Mg₃ZnO₄ in Imm2 was studied in PET-MAD-S 1.6+D3(BJ) (machine-learned potential), where its mean lattice thermal conductivity at 300 K equals 27.83 W/(m K) and its mean lattice thermal conductivity at 300 K with a single isotope of each element equals 28.99 W/(m K).
NaMgSb in P4/nmm was studied in GGA-PBEsol, where its mean lattice thermal conductivity at 300 K equals 2.377 W/(m K), its lattice thermal conductivity across the c axis at 300 K equals 2.777 W/(m K), its lattice thermal conductivity along the c axis at 300 K equals 1.577 W/(m K) and its mean lattice thermal conductivity at 300 K with a single isotope of each element equals 2.441 W/(m K).
Within PET-MAD-S 1.6 (machine-learned potential), SnSi₇ in P4̄m2 ((001) biaxial strain, ε = -1.2%) is found to have a mean lattice thermal conductivity at 300 K of 42.65 W/(m K), a lattice thermal conductivity across the c axis at 300 K of 51.89 W/(m K), a lattice thermal conductivity along the c axis at 300 K of 24.15 W/(m K) and a mean lattice thermal conductivity at 300 K with a single isotope of each element of 46.87 W/(m K).
Within PET-MAD-S 1.6 (machine-learned potential), GaAl₄N₅ in I4̄ (P = 2.5 GPa) is found to have a mean lattice thermal conductivity at 300 K of 101.9 W/(m K), a lattice thermal conductivity across the c axis at 300 K of 105.7 W/(m K), a lattice thermal conductivity along the c axis at 300 K of 94.33 W/(m K) and a mean lattice thermal conductivity at 300 K with a single isotope of each element of 105.9 W/(m K).
zinc blende gallium(III) arsenide was studied in GGA-PBEsol, where its mean lattice thermal conductivity at 300 K equals 37.82 W/(m K) and its mean lattice thermal conductivity at 300 K with a single isotope of each element equals 38.60 W/(m K). When it is measured, the thermal conductivity is 0.46 W/(cm K) (high resistivity).
Within r2SCAN meta-GGA, Cs₂Na₂SeTe in P4mm is found to have a mean lattice thermal conductivity at 300 K of 0.861 W/(m K), a lattice thermal conductivity across the c axis at 300 K of 1.013 W/(m K), a lattice thermal conductivity along the c axis at 300 K of 0.557 W/(m K) and a mean lattice thermal conductivity at 300 K with a single isotope of each element of 0.862 W/(m K).
GeSi₇ in Pmm2 was studied in PET-OMAD-S (machine-learned potential), where its mean lattice thermal conductivity at 300 K equals 44.96 W/(m K) and its mean lattice thermal conductivity at 300 K with a single isotope of each element equals 48.49 W/(m K).
zircon-type BNbO₄ was studied in PET-MAD-S 1.6 (machine-learned potential), where its mean lattice thermal conductivity at 300 K equals 36.13 W/(m K), its lattice thermal conductivity across the c axis at 300 K equals 31.68 W/(m K), its lattice thermal conductivity along the c axis at 300 K equals 45.04 W/(m K) and its mean lattice thermal conductivity at 300 K with a single isotope of each element equals 36.32 W/(m K).
Within PET-OMat-S+D3(BJ) (machine-learned potential), wurtzite boron phosphide (uniaxial strain ε = +1% along [112̄0]) is found to have a mean lattice thermal conductivity at 300 K of 404.6 W/(m K), a lattice thermal conductivity across the c axis at 300 K of 425.5 W/(m K), a lattice thermal conductivity along the c axis at 300 K of 362.8 W/(m K) and a mean lattice thermal conductivity at 300 K with a single isotope of each element of 442.6 W/(m K). When unstrained BP (F-43m) is measured, the thermal conductivity is 490 W/(m K), the thermal conductivity is 490 W/(m K) (295 K, time-domain thermoreflectance) and the thermal conductivity is 540 W/(m K).
Sn₃SiS₈ in P4̄ was studied in PET-OMAD-S (machine-learned potential), where its mean lattice thermal conductivity at 300 K equals 1.532 W/(m K), its lattice thermal conductivity across the c axis at 300 K equals 1.442 W/(m K), its lattice thermal conductivity along the c axis at 300 K equals 1.710 W/(m K) and its mean lattice thermal conductivity at 300 K with a single isotope of each element equals 1.543 W/(m K).
Within r2SCAN meta-GGA, LiSr2CuSb2 in P-6m2 is found to have a mean lattice thermal conductivity at 300 K of 3.468 W/(m K), a lattice thermal conductivity across the c axis at 300 K of 4.020 W/(m K), a lattice thermal conductivity along the c axis at 300 K of 2.363 W/(m K) and a mean lattice thermal conductivity at 300 K with a single isotope of each element of 3.540 W/(m K).
Within r2SCAN meta-GGA, HfZr₃O₈ in I4̄2m is found to have a mean lattice thermal conductivity at 300 K of 3.574 W/(m K), a lattice thermal conductivity across the c axis at 300 K of 3.852 W/(m K), a lattice thermal conductivity along the c axis at 300 K of 3.018 W/(m K) and a mean lattice thermal conductivity at 300 K with a single isotope of each element of 3.580 W/(m K).
Within PET-MAD-S 1.6 (machine-learned potential), anatase (titania) is found to have a mean lattice thermal conductivity at 300 K of 8.156 W/(m K), a lattice thermal conductivity across the c axis at 300 K of 9.695 W/(m K), a lattice thermal conductivity along the c axis at 300 K of 5.078 W/(m K) and a mean lattice thermal conductivity at 300 K with a single isotope of each element of 8.177 W/(m K). In the lab, TiO2 (I41/amd) shows a thermal conductivity of 13.9 W/(m K) (film, 345 nm, in the basal plane, 295 K, beam-offset time-domain thermoreflectance) and a thermal conductivity of 4.3 W/(m K) (film, 345 nm, along c, 295 K, time-domain thermoreflectance). In the lab, TiO2 (anatase, I41/amd) shows a thermal conductivity of 5.7 W/(m K) (300 nm polycrystalline sputtered film, through-thickness, electrical conductivity below 3 S/m, pulsed light heating thermoreflectance).
ScGaAl2N4 in Cmmm (+1% biaxial strain in the (100) plane) was studied in r2SCAN meta-GGA, where its mean lattice thermal conductivity at 300 K equals 11.06 W/(m K) and its mean lattice thermal conductivity at 300 K with a single isotope of each element equals 11.10 W/(m K).
MgZn₂O₃ in I4̄m2 (P = 2 GPa) was studied in PET-OMat-S (machine-learned potential), where its mean lattice thermal conductivity at 300 K equals 33.21 W/(m K), its lattice thermal conductivity across the c axis at 300 K equals 36.64 W/(m K) and its mean lattice thermal conductivity at 300 K with a single isotope of each element equals 35.80 W/(m K).
NaCl-type barium telluride was studied in r2SCAN meta-GGA, where its mean lattice thermal conductivity at 300 K equals 8.681 W/(m K) and its mean lattice thermal conductivity at 300 K with a single isotope of each element equals 8.992 W/(m K).
Within GGA-PBEsol, BeZnSeTe in P3m1 (P = 1.5 GPa) is found to have a mean lattice thermal conductivity at 300 K of 22.58 W/(m K), a lattice thermal conductivity across the c axis at 300 K of 24.30 W/(m K), a lattice thermal conductivity along the c axis at 300 K of 19.14 W/(m K) and a mean lattice thermal conductivity at 300 K with a single isotope of each element of 24.88 W/(m K).
BSb in F-43m was studied in r2SCAN meta-GGA, where its mean lattice thermal conductivity at 300 K equals 394.1 W/(m K) and its mean lattice thermal conductivity at 300 K with a single isotope of each element equals 761.8 W/(m K).
MgZnSe₂ in P3m1 was studied in r2SCAN meta-GGA, where its mean lattice thermal conductivity at 300 K equals 14.10 W/(m K), its lattice thermal conductivity across the c axis at 300 K equals 15.02 W/(m K), its lattice thermal conductivity along the c axis at 300 K equals 12.27 W/(m K) and its mean lattice thermal conductivity at 300 K with a single isotope of each element equals 15.11 W/(m K).
Within GGA-PBEsol, AlSb in F-43m is found to have a mean lattice thermal conductivity at 300 K of 41.45 W/(m K) and a mean lattice thermal conductivity at 300 K with a single isotope of each element of 42.38 W/(m K). Experiment gives AlSb (F-43m) a thermal conductivity of 60 W/(m K) (298 K, undoped).
strontium peroxide in C2/c was studied in r2SCAN meta-GGA, where its mean lattice thermal conductivity at 300 K equals 4.146 W/(m K) and its mean lattice thermal conductivity at 300 K with a single isotope of each element equals 4.153 W/(m K).
Within PET-OMat-S (machine-learned potential), rutile stannic oxide ((110) biaxial strain, ε = +1.2%) is found to have a mean lattice thermal conductivity at 300 K of 30.48 W/(m K), a lattice thermal conductivity across the c axis at 300 K of 25.47 W/(m K), a lattice thermal conductivity along the c axis at 300 K of 40.51 W/(m K) and a mean lattice thermal conductivity at 300 K with a single isotope of each element of 31.88 W/(m K). In experiments on unstrained SnO2 (P42/mnm), the thermal conductivity is 30.4 W/(m K) (328 K). In experiments on unstrained SnO2 (rutile, P42/mnm), the thermal conductivity is 55 W/(m K) (in the basal plane). In experiments on unstrained SnO2 (tetragonal, P42/mnm), the thermal conductivity is 51.4 W/(m K) (single crystal, along c, 298 K, laser flash).
Li₄SrN₂ in I4₁/amd was studied in PET-OMAD-S (machine-learned potential) (remark: doubtful), where its mean lattice thermal conductivity at 300 K equals 8.461 W/(m K), its lattice thermal conductivity across the c axis at 300 K equals 10.79 W/(m K), its lattice thermal conductivity along the c axis at 300 K equals 3.813 W/(m K) and its mean lattice thermal conductivity at 300 K with a single isotope of each element equals 8.690 W/(m K).
vacancy-ordered double perovskite cesium chloroplatinate (P = 4 GPa) was studied in PET-OMat-S (machine-learned potential), where its mean lattice thermal conductivity at 300 K equals 1.461 W/(m K) and its mean lattice thermal conductivity at 300 K with a single isotope of each element equals 1.488 W/(m K).
wurtzite silicon carbide was studied in PET-OMat-S (machine-learned potential), where its mean lattice thermal conductivity at 300 K equals 431.0 W/(m K), its lattice thermal conductivity across the c axis at 300 K equals 462.3 W/(m K), its lattice thermal conductivity along the c axis at 300 K equals 368.5 W/(m K) and its mean lattice thermal conductivity at 300 K with a single isotope of each element equals 481.9 W/(m K). In the lab, SiC (6H, P63mc) shows a thermal conductivity of 273 W/(m K) (single crystal, along c, 300 K, semi-insulating). In the lab, SiC (hexagonal α, P63mc) shows a thermal conductivity of 490 W/(m K) (single crystal, in the basal plane, 298 K). In the lab, SiC (phase not stated) shows a thermal conductivity of 4.9 W/(cm K) (approximate).
Within PET-OMAD-S (machine-learned potential), tetragonal thallium indium ditelluride in I4/mcm (P = 1.5 GPa) is found to have a mean lattice thermal conductivity at 300 K of 0.674 W/(m K), a lattice thermal conductivity across the c axis at 300 K of 0.487 W/(m K), a lattice thermal conductivity along the c axis at 300 K of 1.048 W/(m K) and a mean lattice thermal conductivity at 300 K with a single isotope of each element of 0.677 W/(m K). As measured, TlInTe2 (I4/mcm) at ambient pressure has a thermal conductivity of 0.5 W/(m K) (295 K). As measured, TlInTe2 (TlSe type, I4/mcm) at ambient pressure has a thermal conductivity of 0.5 W/(m K).
yttrium orthovanadate in I4₁/amd was studied in PET-OMat-S (machine-learned potential), where its mean lattice thermal conductivity at 300 K equals 7.013 W/(m K), its lattice thermal conductivity across the c axis at 300 K equals 5.859 W/(m K), its lattice thermal conductivity along the c axis at 300 K equals 9.322 W/(m K) and its mean lattice thermal conductivity at 300 K with a single isotope of each element equals 7.024 W/(m K). When it is measured, the thermal conductivity is 12.1 W/(m K) (along c, 295 K, quasi-one-dimensional flash method) and the thermal conductivity is 8.9 W/(m K) (in the basal plane, 295 K, quasi-one-dimensional flash method).
Within PET-OMAD-S (machine-learned potential), CdHgSe₂ in P3m1 (4/4 superlattice) is found to have a mean lattice thermal conductivity at 300 K of 0.892 W/(m K), a lattice thermal conductivity across the c axis at 300 K of 0.972 W/(m K), a lattice thermal conductivity along the c axis at 300 K of 0.733 W/(m K) and a mean lattice thermal conductivity at 300 K with a single isotope of each element of 0.898 W/(m K).
NaBeAs in P4/nmm was studied in GGA-PBEsol (remark: doubtful: two programs disagree under PBEsol), where its mean lattice thermal conductivity at 300 K equals 8.422 W/(m K), its lattice thermal conductivity across the c axis at 300 K equals 10.79 W/(m K), its lattice thermal conductivity along the c axis at 300 K equals 3.678 W/(m K) and its mean lattice thermal conductivity at 300 K with a single isotope of each element equals 8.422 W/(m K).
Within PET-OMat-S (machine-learned potential), Ba₂CaMg₆Sb₆ in P3̄1m is found to have a mean lattice thermal conductivity at 300 K of 2.283 W/(m K), a lattice thermal conductivity across the c axis at 300 K of 2.323 W/(m K), a lattice thermal conductivity along the c axis at 300 K of 2.201 W/(m K) and a mean lattice thermal conductivity at 300 K with a single isotope of each element of 2.302 W/(m K).
Cd₂SO in P4̄m2 was studied in r2SCAN meta-GGA (remark: doubtful: two programs disagree under PBEsol), where its mean lattice thermal conductivity at 300 K equals 7.444 W/(m K), its lattice thermal conductivity across the c axis at 300 K equals 8.809 W/(m K), its lattice thermal conductivity along the c axis at 300 K equals 4.715 W/(m K) and its mean lattice thermal conductivity at 300 K with a single isotope of each element equals 7.627 W/(m K).
tin(IV) sulfide in Fd3̄m was studied in PET-OMAD-S+D3(BJ) (machine-learned potential), where its mean lattice thermal conductivity at 300 K equals 7.686 W/(m K) and its mean lattice thermal conductivity at 300 K with a single isotope of each element equals 7.891 W/(m K). Experimentally, SnS2 (P-3m1) has a thermal conductivity of 3.45 W/(m K) (nanostructure, 16 nm, in the basal plane, 295 K, microfabricated thermoelectric measurement platform).